DFT results

As measured, Ho (P63/mmc) has a volume of 31.12 Å³/atom (diffraction). AM05 gives hcp Ho in P63/mmc a cell volume per atom of 29.9 Å^3/atom.
In experiments on F4MgSr (P21), the volume is 13.31 Å³/atom (298 K, diffraction). revPBE+D3 predicts that F4MgSr in P21 has a cell volume per atom of 13.8 Å^3/atom.
Experimentally, H9K2Re (P-62m) has a volume of 12.30 Å³/atom (diffraction). r²SCAN+rVV10 gives H9K2Re in P-62m a cell volume per atom of 11.6 Å^3/atom.
Measurements on Ca4LaO(BO3)3 (Cm) find a volume of 13.01 Å³/atom (diffraction). MS2 gives Ca4LaO(BO3)3 in Cm a cell volume per atom of 12.9 Å^3/atom.
In the lab, CuS (P63/mmc) shows a volume of 17.04 Å³/atom (diffraction). RPBE predicts that covellite CuS has a cell volume per atom of 17.9 Å^3/atom.
In the lab, BLiO3Sr (P21/c) shows a volume of 11.64 Å³/atom (diffraction). RPBE predicts that BLiO3Sr in P21/c has a cell volume per atom of 12.7 Å^3/atom.
When Si2Th (P6/mmm) is measured, the volume is 19.35 Å³/atom (diffraction). RPBE predicts that AlB2-type Si2Th has a cell volume per atom of 20.8 Å^3/atom.
When BeH2 (Ibam) is measured, the volume is 8.09 Å³/atom (diffraction). rVV10 predicts that alpha-BeH2 has a cell volume per atom of 7.9 Å^3/atom.
Measurements on Ag2GeS3 (Cmc21) find a volume of 22.06 Å³/atom (diffraction). MS2 gives Ag2GeS3 in Cmc21 a cell volume per atom of 22.1 Å^3/atom.
Experimentally, Ba4Ga5LiSe12 (P-421c) has a volume of 27.35 Å³/atom (93 K, diffraction). LDA gives Ba4Ga5LiSe12 in P-421c a cell volume per atom of 26.1 Å^3/atom.
r²SCANh predicts that A15 V3Ga in Pm-3n has a cell volume per atom of 14.4 Å^3/atom.
As measured, CdGeP2 (I-42d) has a volume of 22.15 Å³/atom (diffraction). SCAN gives chalcopyrite CdGeP2 in I-42d a cell volume per atom of 22.3 Å^3/atom.
As measured, BrLi (Fm-3m) has a volume of 20.81 Å³/atom (diffraction). MS2 predicts that rocksalt BrLi has a cell volume per atom of 20.0 Å^3/atom.
Experimentally, PdTe2 (P-3m1) has a volume of 23.90 Å³/atom (113 K, diffraction). r²SCAN+D4 predicts that PdTe2 in P-3m1 has a cell volume per atom of 24.6 Å^3/atom.
Experimentally, RbSb (P212121) has a volume of 42.17 Å³/atom (diffraction). LAK gives RbSb in P212121 a cell volume per atom of 44.9 Å^3/atom.
In experiments on B8Na2O13 (P21/c), the volume is 10.47 Å³/atom (diffraction). SCAN gives B8Na2O13 in P21/c a cell volume per atom of 10.3 Å^3/atom.
As measured, Nb3Se5Cl7 (P21/m) has a volume of 24.81 Å³/atom (diffraction). r²SCAN+rVV10 predicts that Nb3Se5Cl7 in P21/m has a cell volume per atom of 24.9 Å^3/atom.
As measured, I4Si (Pa-3) has a volume of 42.98 Å³/atom (diffraction). PET-MAD (a learned potential that was trained on r²SCAN), at its own relaxed structure and not DFT's predicts that I4Si in Pa-3 has a cell volume per atom of 44.8 Å^3/atom.
Experimentally, LiO4Ti2 (Fd-3m) has a volume of 10.55 Å³/atom (diffraction). HSEsol predicts that spinel LiO4Ti2 has a cell volume per atom of 10.4 Å^3/atom.
PBE+U predicts that CdCl2-type I2Ni in R-3m has a cell volume per atom of 35.7 Å^3/atom.
Experiment gives MnS (Fm-3m) a volume of 17.82 Å³/atom (diffraction). rev-vdW-DF2 gives α-MnS a cell volume per atom of 16.3 Å^3/atom.
In the lab, Ba2GdInSe5 (Cmc21) shows a volume of 29.57 Å³/atom (153 K, diffraction). r²SCAN+rVV10 gives Ba2GdInSe5 in Cmc21 a cell volume per atom of 29.9 Å^3/atom.
Measurements on Cu2Mg (Fd-3m) find a volume of 14.42 Å³/atom (diffraction). revTPSS predicts that cubic Laves phase Cu2Mg has a cell volume per atom of 13.9 Å^3/atom.
When BaF4Mg (Cmc21) is measured, the volume is 14.44 Å³/atom (100 K, diffraction). r²SCAN+D3 predicts that BaF4Mg in Cmc21 has a cell volume per atom of 14.3 Å^3/atom.